ordered MoSe<sub>1.25</sub>S<sub>0.75</sub> (Cm, #8), +1% uniaxial strain parallel to [010] by GFN1-xTB (tight binding) → hole mass (harmonic mean over directions) 1.245 m_e, energy relative to the unstrained cell 0.737 meV/atom, uniaxial stress, positive in tension 1.206 GPa
ordered MoS<sub>0.5</sub>Te<sub>1.5</sub> (P-3m1, #164) by HSEsol (remark: doubtful: the smearing may have much effect on the result) → computed band gap 0.19 eV
Mo<sub>2</sub>Ir (Fm-3m, #225) by MACE-MPA-0 (machine-learned potential) → formation energy 0.54 eV/atom
SnWO<sub>5</sub> (Pm, #6), +1.5% (010) biaxial strain by PBE → computed smallest direct gap 1.567 eV
delta-niobium(III) nitride by PBEsol (remark: doubtful) → mean Fermi velocity 8.449 10⁵ m/s
HfZrAs<sub>3</sub>Se (P4mm, #99), +1% (110) biaxial strain by LDA → strain normal to the (110) plane -0.497 %
Al<sub>2</sub>AsBi (P3m1, #156) by PBE0 → computed band gap 0.85 eV
ordered Ga<sub>1.5</sub>Al<sub>0.5</sub>O<sub>3</sub> (Cm, #8), +2% uniaxial strain parallel to [010] by revPBE → computed smallest direct gap 2.866 eV; vs measured: Ga1.5Al0.5O3 (alloy, monoclinic beta, C2/m): band gap = 5.15 eV (film, XPS energy loss onset)
tantalum(III) nitride (P-6m2, #187), using the VN cell parameters by LDA+SOC → density of states within about 0.2 eV of the Fermi level 0.094 states/eV per atom
ordered Sn<sub>0.375</sub>Ge<sub>0.625</sub> (Pm, #6) by MS2 → volume 27.4 Å³/atom
Co<sub>4</sub>NiSi<sub>10</sub> (C2/m, #12), -3.6% uniaxial strain parallel to [010] by PBEsol → computed band gap 0.00 eV
yttrium hexaboride (Pm-3m, #221) by PET-OMat-S (machine-learned potential) → lowest optical phonon at the zone centre (negative if imaginary) 121.1 cm⁻¹
α-aluminium orthophosphate, +3% uniaxial strain parallel to [11-20] by PBEsol (remark: doubtful) → hole mass (harmonic mean over directions) 3.863 m_e
ordered Sn<sub>0.5</sub>Ge<sub>0.25</sub>Si<sub>0.25</sub> (P-4m2, #115), pressure: 6 GPa by PET-MAD-S 1.6 (machine-learned potential) → volume 25.7 Å³/atom
rhombohedral ferric fluoride by PBEsol (remark: doubtful) → mean electron effective mass 5.03 m_e
Ag<sub>2</sub>CuSn (P3m1, #156), pressure: 5 GPa by vdW-DF-C09 → density of states within about 0.2 eV of the Fermi level 0.288 states/eV per atom
TaVN<sub>2</sub> (P-6, #174) by SevenNet-0 (machine-learned potential) → shear modulus (Hill average) 48.16 GPa, Young's modulus (Hill average) 136.3 GPa, elastic constant C11 286.3 GPa, elastic constant C12 231.2 GPa, elastic constant C13 230.6 GPa, elastic constant C33 527.9 GPa
hcp cobalt metal by SCAN → density of states within about 0.2 eV of the Fermi level 0.787 states/eV per atom, mean Fermi velocity 3.660 10⁵ m/s, spin polarisation near the Fermi level -68.58 %, largest spin moment on one atom 1.802 μB; vs measured: ordered moment = 1.71 μB (powder, for Co)
niobium monoarsenide (I4<sub>1</sub>md, #109) by PBE (remark: without LO-TO splitting) → highest zone-center phonon frequency 257 cm-1; vs measured: highest zone-centre phonon = 268 cm⁻¹ (at room temperature, by Raman spectroscopy, on a single crystal)
Ba<sub>2</sub>MnCoO<sub>6</sub> (P4/mmm, #123) by SevenNet-0 (machine-learned potential) → shear modulus (Hill average) 52.59 GPa, Young's modulus (Hill average) 136.9 GPa, elastic constant C11 150.9 GPa, elastic constant C12 96.71 GPa, elastic constant C13 91.54 GPa, elastic constant C33 172.1 GPa
Na<sub>2</sub>Sb<sub>2</sub>Ni<sub>2</sub>O<sub>7</sub> (C2/m, #12) by PBE+U → net magnetic moment 0.00 μB/atom
W<sub>3</sub>Ti<sub>2</sub> (I4/mmm, #139) by PBEsol → volume 15.8 Å³/atom
La<sub>2</sub>CdS<sub>4</sub> (Fd-3m, #227), pressure: 1.5 GPa by HSE06@PBE → computed smallest direct gap 1.942 eV; vs measured: La2CdS4 (alloy, I-43d) at ambient pressure: band gap = 2.6 eV (300 K, optical)
GaAlBN<sub>3</sub> (Cm, #8), pressure: 8 GPa by r2SCAN+D3(BJ) → computed smallest direct gap 2.946 eV
Sn2SSeTe2 (C2/m) by SevenNet-0 (machine-learned potential) (remark: without LO-TO splitting) → highest zone-center phonon frequency 226 cm-1
ordered Ta<sub>0.25</sub>Nb<sub>0.75</sub>P (Cc, #9), ordered, space group Cc, 38% unlike pairs by PBEsol → volume 15.5 Å³/atom
TiCoNiAl (Pmmm, #47) by PBEsol → volume 12.2 Å³/atom
YGa<sub>5</sub>Al<sub>2</sub>O<sub>12</sub> (R3, #146) by PBEsol → mean electron effective mass 0.29 m_e
ordered SnS<sub>1.5</sub>Se<sub>0.5</sub> (P3m1, #156) by HSE06@PBE → computed smallest direct gap 1.828 eV
Au<sub>3</sub>Pd<sub>4</sub>Sn<sub>2</sub> (P-3m1, #164), using the Au<sub>3</sub>In<sub>4</sub>Sn<sub>2</sub> cell parameters by PBEsol → mean distance to the nearest neighbour 2.696 Å, mean distance from the Pd site to its first shell of neighbours 2.963 Å
Sb6SeTe8 (Cm), +2.4% shear strain between [010] and [001] by vdW-DF-C09 (remark: doubtful: the gap is so narrow that the bands may be crossed or inverted) → computed band gap 0.08 eV
Mo<sub>6</sub>SbS<sub>8</sub> (R-3, #148), +3% (0001) biaxial strain by GFN1-xTB (tight binding) → volume 19.3 Å³/atom